Within DFT-PBE, K2MoO4 (C2/m) (no spin) is found to have a volume of 19.1 Å³/atom. Experimentally, K2MoO4 (C2/m) has a volume of 18.21 Å³/atom (diffraction). bismuth tellurobromide (P3m1) was studied in DFT-r2SCAN, where its D_calc equals 6.24 g/cm³ and its cohesive energy equals 2.52 eV atom⁻¹. As measured, it has a density of 6.65 g/cm³. Within DFT-r2SCAN, cadmium thiogallate (P-42c) is found to have a D_calc of 3.93 g/cm³ and a cohesive energy of 3.47 eV atom⁻¹. Experiment gives CdGa2S4 (tetragonal chalcopyrite type, I-4) a density of 3.97 g/cm³ (directly measured). Within DFT-r2SCAN, Ba2ZnAs2 (Ibam) (temperature: 300, doping: 20) is found to have a conductivity effective mass at an electron concentration of 10²⁰ cm⁻³ and 300 K of 0.67 mₑ, a complexity factor (n-type, 10²⁰ carriers/cm³, 300 K) of 1.3, a peak thermoelectric power factor (PF) for electrons at 300 K with a constant relaxation time of 10 fs of 4.5 μW/(cm K²), a (S²σ)_max for electron doping along the highest-PF axis (CRTA, τ = 10 fs, T = 300 K) of 13.9 μW/(cm K²), a best-to-worst-axis S²σ ratio at 300 K, at the electron concentration that maximises the best-axis S²σ of 6.5 and a hole conductivity effective mass m*c (p = 10²⁰ cm⁻³, T = 300 K) of 0.58 mₑ. ZrIr5Te2 (I4/mmm) was studied in DFT-PBE, where its formation energy per atom equals -0.42 eV atom⁻¹. Mn2SeS (R-3m) was studied in r2SCAN+rVV10, where its formation energy per atom equals -0.99 eV atom⁻¹. Within DFT-r2SCAN, Li7B4AsO12 (P2) is found to have a formation energy per atom of -2.28 eV atom⁻¹. SbAsO3 (P21/c) was studied in DFT-HSE06, where its calculated direct band gap equals 4.83 eV. Rb2CrO3 (C2/c) was studied in DFT-HSE06, where its maximum local magnetic moment equals 1.57 μ_B, its net magnetization equals 0.23 T and its ferromagnetic stabilization energy relative to the lowest competing magnetic order equals 0.0 meV per magnetic atom. trinickel silicide (I4/mmm) was studied in DFT-r2SCAN, where its net magnetic moment μ equals 0.00 μ_B/atom. Within DFT-PBE, ErNi4Cd (F-43m) (remark: 4f levels left out) is found to have a calculated energy band gap of 0.00 eV. Within r2SCAN+rVV10, Ba2ThS6 (P42/nmc) is found to have a D_calc of 4.80 g/cm³, a signed distance to the hull of all other phases (positive above) of -3 meV per atom and a cohesive energy of 5.21 eV atom⁻¹. Within r2SCAN+rVV10, BeSbF5 (C2/m) is found to have a calculated direct band gap of 3.07 eV. RbSc2NTe2 (P4/mmm) was studied in r2SCAN+rVV10, where its B0 equals 46 GPa. Within r2SCAN+U+rVV10, MnV2O3(OH)3 (P1) is found to have a volume of 9.4 Å³/atom. Within r2SCAN with spin-orbit coupling, antiperovskite rubidium auride oxide is found to have an energy gap at the r²SCAN level with spin–orbit interaction of 0.19 eV.